Simulation summary

Calculations on Ta3VW4 (space group P4/mmm) with hybrid DFT (HSE06) yield an electronic density of states near the Fermi level (within about 0.2 eV) of 0.663 states/eV per atom.
Calculations on a (100)-oriented SrBe2PAs surface (space group I4mm) (3.7 Å thick film) with TASK (remark: doubtful: the cells may differ in a second way, such as a distortion that only some of them made, so their differences needn't come from the stated change) yield an electron affinity χ of 2.20 eV.
Experiment gives bulk CeRuSi3 (I4mm) a band gap of 0 eV (a metal, no gap). With r2SCAN+SOC, we obtain for a (100)-oriented CeRuSi3 surface (space group I4mm) (10.4 Å thick film) a calculated energy gap of 0.00 eV.
Calculations on a Pb_In center (9-fold site) in AgIn5 (space group I4/mcm) (on 1 of 20 sublattice sites) with hybrid DFT (HSE06) yield an electronic density of states near the Fermi level (within about 0.4 eV) of 0.385 states/eV per atom.